First-principles data

Crystal, Symmetry, System, measured, Functional, Remark, Result
BaAlAsPO8, P3m1, +1.8% shear strain between [1-100] and [0001], -, AM05, -, density of states within about 0.4 eV of the Fermi level 0.528 states/eV per atom
PdPtNi4B2 (palladium platinum nickel boride), "Amm2, #38", "+1.6% biaxial strain in the (001) plane, other dimensions held", -, r2SCAN+rVV10, -, calculated band gap 0.00 eV
rock-salt InP, Fm-3m, -, "InP (F-43m): formation enthalpy = -88.7 kJ/mol, or -0.46 eV/atom (298 K)", r2SCAN, -, energy of formation -0.10 eV per atom
CuGe (copper germanide), "Immm, #71", on the lattice of CuSi, -, r2SCAN, -, mean distance to the nearest neighbour 2.442 Å; mean distance from the Ge site to its 8 nearest neighbours 2.477 Å
KClF6, "R-3m, #166", -0.8% biaxial strain in the (11-20) plane, -, r2SCAN, doubtful: two programs disagree under PBEsol, mean electron mass 1.75 electron masses
HfSiS, "P4/nmm, #129", -, volume = 16.52 Å³/atom (diffraction), rVV10, -, volume 17.1 Å³ per atom
Mg2CdZnTe4 (magnesium cadmium zinc telluride), "Cm, #8", -1% uniaxial strain along [001], -, MACE-MPA-0 (machine-learned potential), -, "energy relative to the unstrained cell 0.398 meV/atom; uniaxial stress, positive in tension -0.377 GPa"
CuPS3, "P42/mnm, #136", -, -, MACE-MPA-0 (machine-learned potential), -, volume 21.8 Å³ per atom
intermetallic EuMgAl3, "I-4m2, #119", -, -, r2SCAN+SOC, -, "density of states within about 0.2 eV of the Fermi level 0.760 states/eV per atom; largest spin moment on one atom 6.470 μB; largest orbital moment on one atom, in size 0.341 μB"
ZrSnS2Se2, -, "sheet, +0.5% biaxial strain in its plane", -, r2SCAN, -, "energy relative to the unstrained cell 0.436 meV/atom; mean in-plane stress, positive in tension 0.402 N/m"
MgZnS2 (magnesium zinc sulfide), "Pmc21, #26", -3.6% uniaxial strain along [010], -, HSE06, -, "calculated smallest direct gap 3.724 eV; hole mass (harmonic mean over directions) 0.640 m_e; energy relative to the unstrained cell 6.397 meV/atom; uniaxial stress, positive in tension -2.564 GPa"
ScBiO3 (scandium bismuth oxide), "P-3m1, #164", -, -, MACE-MPA-0 (machine-learned potential), -, energy of formation -2.37 eV per atom
NiNb2S4Se2, "C2/m, #12", -, -, rVV10, -, lowest optical phonon at the zone centre (negative if imaginary) 72.50 cm⁻¹
C10H10Br4N2Pt, C2/m, +4.5% shear strain between [001] and [010], -, r2SCAN+D3(BJ), -, calculated band gap 0.86 eV
Rb2Si2Se5, "C2/c, #15", -1.2% biaxial strain in the (001) plane, -, r2SCAN, -, longest distance from Si to its first shell of neighbours 2.319 Å; strain normal to the (001) plane 0.616 %
BF2, P42/mnm, -, -, TM, doubtful: it includes the strain energy of another functional's geometry, energy relative to the P21/c structure 1203 meV/atom
CuAgSb2Se4, "Pmn21, #31", -, -, PBEsol, -, energy of formation -0.17 eV per atom
SrMgSi, Pnma, +1% uniaxial strain along [100], -, HSE06, -, lattice constant a 7.881 Å; lattice constant b 4.585 Å; lattice constant c 8.439 Å; density 3.050 g/cm³; mean distance to the nearest neighbour 2.939 Å; shortest distance from Mg to its first shell of neighbours 2.781 Å
ScBiFe2O6 (scandium bismuth iron oxide), "R3, #146", spins alternating (0001) planes, -, rVV10+U, doubtful: it includes the strain energy of another functional's geometry, energy relative to the ferromagnetic start -179.3 meV per Fe atom
In2Fe2STe3, P3m1, -, -, r2SCAN, -, density of states within about 0.2 eV of the Fermi level 0.260 states/eV per atom; spin polarisation near the Fermi level 82.83 %; largest spin moment on one atom 2.886 μB
Bi2S2Te, "I4/mmm, #139", -, -, SevenNet-0 (machine-learned potential), -, energy of formation -0.17 eV per atom
4H hexagonal Ag, -, +4.5% shear strain between [1-100] and [11-20], -, BEEF-vdW, -, density of states within about 0.2 eV of the Fermi level 0.283 states/eV per atom; mean Fermi velocity 13.91 10⁵ m/s; energy relative to the unstrained cell 2.384 meV/atom; shear stress 1.072 GPa
intermetallic Au3Ag2Zn, "Cmmm, #65", -, -, PET-MAD-S 1.6 (machine-learned potential), -, lowest optical phonon at the zone centre (negative if imaginary) 44.69 cm⁻¹
Hf5Pt4Au, P4/mmm, -, -, r2SCAN+rVV10, -, volume 18.2 Å³ per atom
SrPb5Te6 (strontium lead telluride), "C2/m, #12", -3% biaxial strain in the (001) plane, -, HSE06, -, "calculated smallest direct gap 1.400 eV; energy relative to the unstrained cell 11.43 meV/atom; mean in-plane stress, positive in tension -1.856 GPa"
SrMnIrAs2 (strontium manganese iridium arsenide), "F222, #22", -, -, MACE-MPA-0 (machine-learned potential), -, shear modulus (Hill average) 26.48 GPa; Young's modulus (Hill average) 70.68 GPa; highest zone-centre vibration of the computed cell 222.0 cm⁻¹; Poisson's ratio (Hill average) 0.335; longitudinal speed of sound in a polycrystal 3.674 km/s; transverse speed of sound in a polycrystal 1.832 km/s
V2MoCrN4, P-6m2, -, -, PBEsol, -, elastic constant C33 844.3 GPa; elastic constant C44 254.9 GPa; Poisson's ratio (Hill average) 0.220; longitudinal speed of sound in a polycrystal 9.751 km/s; transverse speed of sound in a polycrystal 5.845 km/s; elastic Debye temperature 938.0 K
intermetallic Ti3NbNi2, "P4/mmm, #123", -, -, PBEsol, -, density 6.845 g/cm³; mean distance to the nearest neighbour 2.624 Å; lattice constant a 3.084 Å; lattice constant c 9.027 Å; mean distance from the Ni site to its 13 nearest neighbours 2.764 Å
PdAg2Sn4, C2/m, -, -, HSE06, -, bulk modulus 73 GPa
intermetallic Mn2NiSn3, "Cmmm, #65", -, -, HSE06, -, calculated band gap 0.00 eV
NiAs-type BaO, "P63/mmc, #194", at 8 GPa, "BaO (phase not stated) at ambient pressure: electron mass = 0.86 m_e (500 to 700 K, polaron, Hall mobility)", TASK, -, mean electron mass 0.48 electron masses
Al4W5, I4/mmm, -, -, EAM (force field), doubtful: it relaxed to a cell whose proportions differ from the given one's by over 8%, shear modulus (Hill average) 54.20 GPa; Young's modulus (Hill average) 146.7 GPa; elastic constant C11 201.2 GPa; elastic constant C12 159.9 GPa; elastic constant C13 129.3 GPa; elastic constant C33 259.2 GPa